{"compound": "Hf3S4Se2", "system": "Zr at the Hf position (next to 5 S and 1 Se) in a sheet, 1 in 9", "method": "DFT-PBEsol", "cell parameter a [Å]": 3.645, "unit cell dimension b [Å]": 18.92, "vertical height h between the lowest and highest atoms [Å]": 3.228, "mean dopant-site bond length (CN = 6) [Å]": 2.572, "relative variation of the area per atom [%]": 0.215}
{"compound": "BiAs", "space_group": "C2/m", "method": "vdW-DF-cx", "remark": "doubtful", "density of states N(E) averaged over approximately EF ± 0.2 eV [states/eV per atom]": 0.085}
{"compound": "defect chalcopyrite zinc aluminum selenide", "method": "DFT (LDA)", "volume per atom [Å³ per atom]": 22.9, "measured": "volume = 23.58 Å³/atom (diffraction)"}
{"compound": "Co3Mn", "space_group": "Pm-3m", "system": "(111) surface, 7.9 Å film", "method": "DFT-PBEsol", "remark": "doubtful", "mean NN distance [Å]": 2.337, "film thickness measured between the outermost atomic centers [Å]": 5.856, "minimum atomic pair distance r_min [Å]": 2.290}
{"compound": "α-cristobalite silicon(IV) oxide(001) slab", "system": "5.2 Å film", "method": "PBE+D3", "computed bandgap [eV]": 3.40, "measured": "bulk SiO2 (quartz, P3121): band gap = 9.0 eV (approximate)"}
{"compound": "TiHfCN", "space_group": "R3m, #160", "system": "Pb at the Hf position, 1 in 7", "method": "DFT-r2SCAN", "remark": "doubtful", "energy of substitution [eV]": 8.44}
{"compound": "MgCd4ZnTe6", "space_group": "Cm, #8", "system": "Sb at the Cd position (site 4 of 4), 1 in 12", "method": "DFT-r2SCAN", "total magnetization of the cell [μB]": 1, "maximum local spin moment [μB]": 0.347}
{"compound": "alpha-elemental gallium", "method": "DFT-PBEsol", "remark": "doubtful: the k-mesh, or the interpolation on it, may be too coarse", "cell parameter a [Å]": 4.547, "c [Å]": 4.476, "measured": "a = 4.52 Å (A11, 293 K, on the paper's own axes)"}
{"compound": "hexagonal close-packed aluminium", "system": "substitutional In dopant, 3.12% In", "method": "r²SCAN+rVV10", "density of states N(E) averaged over approximately EF ± 0.4 eV [states/eV per atom]": 0.374}
{"compound": "K2SnCl6", "space_group": "P21/c", "system": "Cs substituting for K, 1 in 8", "method": "vdW-DF-C09", "remark": "doubtful: it includes the strain energy of another functional's geometry", "energy of substitution [eV]": -0.41}
{"compound": "WMo3S7Se", "space_group": "P3m1, #156", "system": "Re at the Mo position (site 3 of 3), 11.1% Re", "method": "PBE+D3(BJ)", "computed largest energy gap near the Fermi level [eV]": 0.245, "computed ε(lowest unoccupied) − ε(highest occupied) [eV]": 0.000}
{"compound": "fcc metallic silver(001) slab", "system": "12.2 Å film", "method": "DFT-r2SCAN", "E_surf [J m⁻²]": 0.99, "measured": "Ag (Fm-3m): mean surface energy = 1.14 J/m² (crystal-vapour)"}
{"compound": "Sr2HfNbO6", "space_group": "P2_1/c, #14", "method": "RPBE", "density of states N(E) averaged over approximately EF ± 0.4 eV [states/eV per atom]": 0.250}
{"compound": "ZrTa2C3(001) slab", "space_group": "Immm, #71", "system": "9.6 Å film", "method": "DFT-PBE", "E_vac − EF [eV]": 4.31}
{"compound": "chalcopyrite silver gallium diselenide(110) slab", "system": "6.3 Å film", "method": "SevenNet-l3i5 (machine-learned potential)", "E_surf [J m⁻²]": 0.29}
{"compound": "Y2GeSiO7", "space_group": "Cm, #8", "system": "neutral Si monovacancy, 55-atom cell", "method": "r²SCAN+D3(BJ)", "total magnetization of the cell [μB]": 4, "maximum local spin moment [μB]": 1.091}
{"compound": "YLuO3", "space_group": "R32", "method": "MACE-MPA-0 (machine-learned potential)", "ΔHf [eV atom⁻¹]": -3.74}
{"compound": "Y2ScAlN4", "space_group": "I4/mmm", "method": "DFT-PBE", "hole effective mass mh* harmonically averaged over directions [m0]": 0.360, "Hill shear modulus [GPa]": 127.0, "VRH-averaged elastic modulus E [GPa]": 306.1, "max. Γ phonon freq. (computed cell) [cm^-1]": 609.1}
{"compound": "GeSnO4", "space_group": "P21/c", "system": "(001) surface, 5.1 Å film", "method": "DFT-PBE", "mean NN distance [Å]": 1.858, "film thickness measured between the outermost atomic centers [Å]": 4.375, "minimum atomic pair distance r_min [Å]": 1.781}
{"compound": "HgZn2SeTe2(100) slab", "space_group": "Imm2, #44", "system": "6.4 Å film", "method": "PET-MAD-S 1.6 (machine-learned potential)", "E_surf [J m⁻²]": 0.32}
{"compound": "Mo3SSe4Te", "space_group": "Cm, #8", "method": "DFT (LDA)", "computed largest energy gap near the Fermi level [eV]": 0.682, "computed ε(lowest unoccupied) − ε(highest occupied) [eV]": 0.682}
{"compound": "Si6C5Ge", "space_group": "Pmm2, #25", "system": "Ga at the Si position (site 1 of 4), 1 in 24", "method": "DFT-r2SCAN", "density of states N(E) averaged over approximately EF ± 0.4 eV [states/eV per atom]": 0.052}
{"compound": "SnSiO4", "space_group": "P-421m", "system": "In substituting for Sn, 1 in 4", "method": "DFT-r2SCAN", "maximum local spin moment [μB]": 0.156}
{"compound": "MgZnO2", "space_group": "P3m1", "method": "DFT-PBE", "ΔHf [eV atom⁻¹]": -2.02}
{"compound": "LiSi2N3(110) slab", "space_group": "Cmc2_1, #36", "system": "4.6 Å film", "method": "PBE0@PBE", "electron affinity (EA) [eV]": 1.19}
{"compound": "Ni2Cu3(100) slab", "space_group": "C2/m, #12", "system": "7.2 Å film", "method": "DFT (LDA)", "remark": "doubtful: it includes the strain energy of another functional's geometry", "E_surf [J m⁻²]": 2.58}
{"compound": "Sr3CaSe4", "space_group": "Pm-3m, #221", "method": "DFT-PBEsol", "static relative permittivity": 12.8}
{"compound": "Ga3AlAs3Sb", "space_group": "Amm2", "system": "Cd substituting for Al, 1 in 4", "method": "PET-MAD-S 1.6 (machine-learned potential)", "energy of substitution [eV]": 0.80}
{"compound": "nickel cobalt sulphide (NiCo2S4)", "space_group": "I4_1/amd, #141", "system": "Pb at the Co position, 1 in 8", "method": "DFT (LDA)", "density of states N(E) averaged over approximately EF ± 0.4 eV [states/eV per atom]": 0.654}
{"compound": "MoAlB MAB phase", "space_group": "Cmcm", "system": "(001) surface, 4.6 Å film", "method": "vdW-DF", "density of states N(E) averaged over approximately EF ± 0.2 eV [states/eV per atom]": 0.674}
{"compound": "Zn3S2Se", "space_group": "P3m1", "method": "PET-OMAD-S (machine-learned potential)", "volume per atom [Å³ per atom]": 20.2}
{"compound": "C15 ZrMo2", "space_group": "Fd-3m", "system": "Ti substituting for Zr, 1 in 8", "method": "DFT-PBE", "density of states N(E) averaged over approximately EF ± 0.4 eV [states/eV per atom]": 0.648}